First-principles data

* YNbN2 in Pnma, #62, (010) slab, 4.9 Å thick film: vdW-DF3-opt1 (remark: doubtful: it includes the strain energy of another functional's geometry) E_surf 2.33 J m-2
* Fe3Sn in P63/mmc, #194, (10-10) slab, 9.3 Å thick film: PBEsol workfunction 4.63 eV
* ZrI2 (zirconium diiodide), S dopant on an I site (S_I) (site 1 of 2) in a sheet, site fraction 1/24: r2SCAN (remark: doubtful) EA 3.80 eV
* Cs2LiMnH6 in P-3m1, #164: PBEsol+SOC maximum atom-resolved spin moment 2.053 μ_B, largest magnitude of the atomic orbital moment μL 0.016 μ_B
* scheelite-type BaWO4 in I41/a, Na substituting for W, 1 in 8: HSE06 (remark: doubtful: it includes the strain energy of another functional's geometry) substitutional energy 14.23 eV
* BaIn2O4 in P21/m, Si substituting for In (site 1 of 2), 1 in 8: HSE06 calculated largest gap near EF 3.107 eV, calculated gap between the highest occupied and lowest unoccupied levels 0.000 eV [experiment: undoped BaIn2O4 (monoclinic, P21/c): band gap = 2.8 eV (powder, diffuse reflectance)]
* TiVSi in P4/nmm, #129: MS1 calculated VBM–CBM gap 0.00 eV
* CaTi2O5 in P-1: PBEsol lattice parameter a 5.412 Å, b 5.773 Å, lattice constant c 7.136 Å, crystallographic density Dx 3.683 g/cc, mean nearest-neighbour distance 1.891 Å, mean bond length at the Ti site for 4-fold coordination 1.877 Å
* LiGaO2 (lithium gallate) in I-42d, #122, (110) slab, 4.7 Å thick film: HISS IP 7.56 eV
* perovskite sodium iron trifluoride, (100) slab, 8.5 Å thick film: HSE06 IP 5.34 eV
* Sr4PbS5 in I4/mmm, #139, (100) slab, 6.3 Å thick film: PBEsol IP 3.69 eV
* Zr3Nb3Pt2 in R32, #155: WC N(E) within ~0.4 eV of EF 0.814 states/eV per atom
* NaLi4NBr2 in R-3m, #166, (11-20) slab, 5.7 Å thick film: LDA EA 2.22 eV
* Au2Cu in I4/mmm, #139, Ga dopant on an Au site (Ga_Au), site fraction 1/18: PET-MAD-S 1.6 (machine-learned potential) (remark: doubtful: it relaxed to a cell whose proportions differ from the given one's by over 8%) substitutional energy -0.12 eV
* SnSTe in I41md, #109, I dopant on a Te site (I_Te), site fraction 1/8: PBEsol lattice constant c 11.11 Å, ⟨d⟩ from the doped site to its 4 NNs 3.169 Å, relative change in mean atomic volume 1.835 %
* Mg2InN in P63/mmc, #194, (11-20) slab, 6.4 Å thick film: HSE06 (remark: doubtful: the cells may differ in a second way, such as a distortion that only some of them made, so their differences needn't come from the stated change) workfunction 3.62 eV
* Ru3Ir2Ni in P3m1, #156, (11-20) slab, 4.0 Å thick film: HSE06 N(E) within ~0.2 eV of EF 0.992 states/eV per atom
* PbTaNbV2O11 in R3m: PBEsol formation energy -2.48 eV/atom
* YIrZn in P31m, #157, Cu dopant on a Zn site (Cu_Zn), site fraction 1/9: r²SCAN+SOC N(E) within ~0.4 eV of EF 0.434 states/eV per atom
* YAu2In, (110) film, about 7 Å thick, with Hg for the outermost Au: HISS (remark: doubtful) N(E) within ~0.2 eV of EF 0.588 states/eV per atom
* CrRu2 in C2/m, #12: PBEsol (remark: without LO-TO splitting) top zone-centre optical mode 283 1/cm
* Au9Cu2Ag in Cmmm, #65: EAM (force field) shear modulus (VRH average) 33.64 GPa, E_VRH 94.27 GPa, ω_max(Γ) of the simulation cell 163.8 1/cm, enthalpy of mixing ΔH_mix from the P4/mmm end members Au3Cu and Au3Ag 8.095 meV/atom, Poisson's ratio νH in the Hill approximation 0.401, longitudinal wave speed cL in a polycrystal 3.440 km/s
* Be2SnSiAs4 in I-4, Bi substituting for As, 25% Bi: r2SCAN calculated largest gap near EF 0.382 eV, calculated gap between the highest occupied and lowest unoccupied levels 0.382 eV
* CaAu in Cmcm, #63: r2SCAN lattice parameter a 4.037 Å, b 11.04 Å, lattice constant c 4.534 Å
* ordered Hf0.5Ti0.5Te2 in P2/m, #10, 2D sheet, 3L: r²SCAN+D3(BJ) workfunction 4.95 eV
* K2VBr6, (111)-oriented film, thickness ≈ 12 Å, indices referred to the ordered cell, Rb substituted for the outermost K: PBEsol calculated VBM–CBM gap 0.00 eV
* BaScAuTe3 in P21/m: HSE06 mean bond length at the Te site for 3-fold coordination 2.910 Å
* CsS3 in P-1: HSE06 average volume per atom 33.3 Å³ per atom [experiment: volume = 30.64 Å³/atom (diffraction)]
* Sc5SeS5 in P-1, #2, Al dopant on a Sc site (Al_Sc) (site 2 of 3), site fraction 1/15: PET-MAD-S 1.6 (machine-learned potential) substitutional energy 3.11 eV
* Ru (ruthenium) in R-3m, #166, (0001) slab, 4.3 Å thick film: r2SCAN N(E) within ~0.2 eV of EF 1.295 states/eV per atom
* Pb2SnSe3 in Cmmm, (010) surface, 9.1 Å film: WC EA 3.87 eV
* Ca3Pd2Sn3 in C2/m, (010) surface, 6.9 Å film: HSE12s (remark: doubtful: it includes the strain energy of another functional's geometry) E_surf 1.10 J m-2